Computed values

At the EAM (force field) level, monoclinic Pt2AgAu (space group P2/m) shows a volume of 15.6 Å³ per atom.
At the PET-OMat-S (machine-learned potential) level, hexagonal Nd2Ni2GeSi (space group P-6m2) shows a volume of 20.0 Å³ per atom.
According to HSE, orthorhombic In5GaP4Sb2 (space group C222) has a volume of 27.5 Å³ per atom.
According to r²SCAN, Sc3AuGa2 (space group P4/mmm) has a volume of 19.0 Å³ per atom.
At the rigid-ion Morse (force field) level, triclinic Ca2Si3GeO10 (space group P-1) shows a volume of 10.8 Å³ per atom.
According to HSE, tetragonal NaBGeO4 (space group I-4) has a volume of 11.5 Å³ per atom.
According to MACE-MPA-0 (machine-learned potential), cubic NaLi3HfS4 (space group P-43m) has a volume of 25.2 Å³ per atom.
At the r2SCAN+D3(BJ) level, trigonal TiSnS2Te2 (space group P3m1) shows a volume of 25.7 Å³ per atom.
According to MACE-MPA-0 (machine-learned potential), Hf4C (space group Pm-3m) has a volume of 18.8 Å³ per atom.
At the GGA-PBEsol level, Ca2ZnAuN (space group P4/mmm) shows a volume of 18.4 Å³ per atom.
At the vdW-DF-C09 level, cubic ZrCu2Sn (space group Fm-3m) shows a volume of 16.2 Å³ per atom.
At the r2SCAN+rVV10 level, tetragonal LaRu2GeSi (space group I4mm) shows a volume of 18.1 Å³ per atom.
At the HSE level, Y2Rh2PbSi (space group Imma) shows a volume of 21.0 Å³ per atom.
According to MACE-MPA-0 (machine-learned potential), tetragonal BaCuO2 (space group P4/mmm) has a volume of 15.6 Å³ per atom.
In experiments on unstrained KSrCO3F (P-6m2), the volume is 16.07 Å³/atom (293 K, diffraction). At the AM05 level, hexagonal KSrCO3F (space group P-6m2) (-2% isotropic strain within the (0001) plane) shows a volume of 15.7 Å³ per atom.
At the GGA-PBEsol level, monoclinic Li3Mg2BiO6 (space group C2/m) shows a volume of 10.0 Å³ per atom.